Calculated properties

compound & space group & case & method & remark & result & experiment \\
\hline
trigonal NbLi2F6 & P-31m & - & HSE06 & - & calculated band gap 2.1 eV & - \\
rhombohedral Pt12Th & R-3m & - & r2SCAN & - & density 18.86 g/cm³; energy above competing phases 14 meV/atom; cohesive energy 6.09 eV/atom; states at Fermi level 0.91 per eV per atom & - \\
orthorhombic TiBaSe3 & Pnma & - & HSE06 & - & calculated least direct gap 0.59 eV; calculated band gap with spin-orbit coupling 0.53 eV & TiBaSe3 (P31c): band gap 0.2 eV (lowest absorption edge in polarised infrared transmission) \\
tetragonal ZnAg2O2 (1 0 0) & P4_12_12 & - & r2SCAN & - & surface energy 0.8 J/m² & - \\
monoclinic FeSb8B7F64 & Pm & - & r2SCAN+rVV10 & - & density 3.67 g/cm³; energy above competing phases 79 meV/atom; cohesive energy 4.17 eV/atom & - \\
perovskite WNaO3 & - & - & PBEsol & - & calculated band gap 0.0 eV & - \\
triclinic Sn7PbSr8K8HBr2Cl36F & P1 & neutral Sn monovacancy (V_Sn), Sn-rich & r2SCAN & - & formation energy -0.1 eV & - \\
orthorhombic Ta2HfPtBa3RbCsO13 & Cmcm & - & r2SCAN+rVV10 & - & density 8.04 g/cm³; energy above competing phases 1 meV/atom; cohesive energy 6.31 eV/atom & - \\
Sr6HfO8 & Fm-3m & - & SCAN & - & magnetic moment 0.0 μB per atom & - \\
monoclinic TiRbO3 & C2/m & - & r2SCAN & - & formation energy -2.6 eV per atom & - \\
Pd4Be3P & P4/mmm & - & r2SCAN & - & calculated band gap 0.0 eV & - \\
trigonal AlRh3Fe2 (01-12) & P-3m1 & - & r2SCAN & - & surface energy 2.1 J/m² & - \\
cubic In3Ag8LuSm4 & Pm-3m & - & r2SCAN & 4f moments left out & magnetic moment 0.0 μB per atom & - \\
CaYScO4 & Pnma & - & r2SCAN & - & volume 13 Å³ per atom & - \\
orthorhombic MoTaAgS4 & Pmma & - & r2SCAN+rVV10 & - & magnetic moment 0.0 μB per atom & - \\
VO2F & P3121 & (0001) surface & r2SCAN+U & - & surface energy 0.5 J/m² & - \\
Ba2Ge & Fm-3m & - & r2SCAN & - & volume 43 Å³ per atom & Ba2Ge (Pnma): volume 38.42 Å³/atom (diffraction) \\
trigonal Ti2HfAgS6 (0001) & P-31m & slab: large & r2SCAN & - & adsorption energy of F by r2SCAN 0.12 eV & - \\
PbI2 & I41/amd & - & HSE06 with spin-orbit coupling where it matters, averaged at 300 K, over all directions & - & mean hole mass in HSE06 0.34 mₑ & - \\
hexagonal PtMgGe & P-62m & - & r2SCAN & - & density 9.64 g/cm³; energy above competing phases -6 meV/atom; cohesive energy 4.40 eV/atom; states at Fermi level 0.34 per eV per atom & - \\
tetragonal Cu2NiN & P4/mmm & - & r2SCAN & - & density 6.29 g/cm³; energy above competing phases 274 meV/atom; cohesive energy 4.04 eV/atom; states at Fermi level 0.37 per eV per atom & - \\
rhombohedral Ta9C2N7 (10-11) & R-3m & - & r2SCAN & - & surface energy 2.9 J/m² & - \\
cubic ThSb & Fm-3m & - & r2SCAN+rVV10 & - & formation energy -1.1 eV per atom & - \\
Al & - & - & r2SCAN & - & elongation of the equilibrium shape 1; flatness of the equilibrium shape 1; mean surface energy of the equilibrium shape 0.99 J/m²; formation energy of a 5 nm particle 0.128 eV per atom; sphericity of the equilibrium shape 0.94 & mean surface energy 0.98 J/m² (crystal-vapor) \\